Simulation summary

crystal, space group, case, functional, remark, result, lab value
MnHfO3, R-3, -, r²SCAN+U, -, calculated band-gap energy 3.87 eV, -
Co6H, P-31m, -, DFT (r2SCAN), -, magnetization M 1.49 μB per atom, -
LiB6S3, R-3, -, DFT (PBE), -, magnetization M 0.00 μB per atom, -
MnScO4, I41/a, -, DFT (r2SCAN), -, calculated band-gap energy 1.16 eV, -
Tl2PbHfSe4, C2/c, -, "PBEsol, on the structure from r²SCAN+rVV10", -, optical dielectric constant ε∞ (PBEsol) 12.26, -
K3InBr4, Fmm2, -, r²SCAN+rVV10, -, magnetization M 0.00 μB per atom, -
Ca2PbCl6, P-62m, -, r²SCAN+rVV10, -, E_f -2.31 eV/atom, -
GaTeI7, Cm, -, r²SCAN+D4, -, magnetization M 0.00 μB per atom, -
PBr7Cl10, R3, -, r²SCAN+D3, -, magnetization M 0.00 μB per atom, -
ErFe4P2, P42/mnm, -, DFT (r2SCAN), 4f moments left out, magnetization M 1.46 μB per atom, -
silver orthovanadate (Ag3VO4), P1, without spin polarization, DFT (r2SCAN), -, calculated band-gap energy 1.78 eV, -
PZO (PbZrO3), R3c, -, DFT (PBE), -, mass density 7.76 g cm⁻³; decomposition energy (negative if stable) 20 meV atom⁻¹; E_coh 6.17 eV/atom, PbZrO3 (Pbam): density = 8.3 g/cm³
Ca4FeO5, C2/m, -, r²SCAN+U, -, calculated minimum direct band gap 2.69 eV, -
Heusler TmCu2In, -, -, DFT (r2SCAN), -, mass density 9.85 g cm⁻³; decomposition energy (negative if stable) 35 meV atom⁻¹; DOS at the Fermi level 0.32 per eV per atom, -
NaAgBr3, P21/c, -, DFT (r2SCAN), -, mass density 4.46 g cm⁻³; decomposition energy (negative if stable) 13 meV atom⁻¹; E_coh 2.49 eV/atom; DOS at the Fermi level 0.26 per eV per atom, -
Na2SrAl4Si4O16, Iba2, -, DFT (r2SCAN), -, V/N 12.9 Å3/atom, volume = 12.84 Å³/atom (diffraction)
La2SeS2, Pnma, -, DFT (r2SCAN), -, calculated band-gap energy 1.09 eV, -
W3BP2, P-62m, -, DFT (PBE), -, magnetization M 0.00 μB per atom, -
LaTiGe, I4/mmm, -, DFT (PBE), -, E_f -0.60 eV/atom, -
ordered InSe0.5S0.5, R3m, -, hybrid DFT (HSE06), -, magnetization M 0.00 μB per atom, -
TmMn6Ge6, P6/mmm, -, DFT (r2SCAN), 4f moments left out, site magnetic moment (max.) 2.44 Bohr magnetons; volume magnetization μ0M 0.00 T; absolute DOS spin polarization at EF 0.0 %; E(lowest non-FM order) − E(FM) -20 meV per magnetic atom, -
LiCoBO3, P-1, -, DFT (r2SCAN), -, mass density 3.57 g cm⁻³; decomposition energy (negative if stable) 47 meV atom⁻¹; E_coh 5.56 eV/atom, -
Mn2FeTe3, Pmmn, -, hybrid DFT (HSE06), -, calculated minimum direct band gap 2.20 eV, -
Ta7Te24I10, P-1, -, r²SCAN+rVV10, -, magnetization M 0.00 μB per atom, -
cobalt oxide hydroxide (CoO(OH)), R3m, -, DFT (r2SCAN), -, V/N 7.7 Å3/atom, CoO(OH) (P63/mmc): volume = 7.77 Å³/atom (diffraction)
ZrWSi, P4/nmm, -, DFT (PBE), -, mass density 9.68 g cm⁻³; decomposition energy (negative if stable) 91 meV atom⁻¹; E_coh 6.94 eV/atom; DOS at the Fermi level 0.64 per eV per atom, -
BaSc2ZrS6, P312, -, r²SCAN+rVV10, -, mass density 3.17 g cm⁻³; decomposition energy (negative if stable) 27 meV atom⁻¹; E_coh 5.67 eV/atom, -
YSnAsP, P4/nmm, -, "the learned potential PET-MAD, at its own relaxed structure and not DFT's", -, volume after relaxation with a machine learning potential 24.00 Å3/atom; formation energy from a machine learning potential at its own optimized geometries -0.884 eV/atom; energy relative to competing phases from a machine-learning potential at its own optimized geometries 91 meV atom⁻¹, -
Mn3Co3B2, P21, -, DFT (r2SCAN), -, V/N 10.1 Å3/atom, -
rock salt rubidium chloride, Fm-3m, -, DFT (PBE), -, mass density 2.67 g cm⁻³; decomposition energy (negative if stable) -1268 meV atom⁻¹; E_coh 3.09 eV/atom, "density = 2.8 g/cm³ (cubic, given as specific gravity), cohesive energy = 3.17 eV per atom (NaCl structure)"
InSbO4, P21/c, -, DFT (PBE), -, magnetization M 0.00 μB per atom, -
RbU2Se6, Immm, -, DFT (r2SCAN), -, bulk modulus 40 GPa, -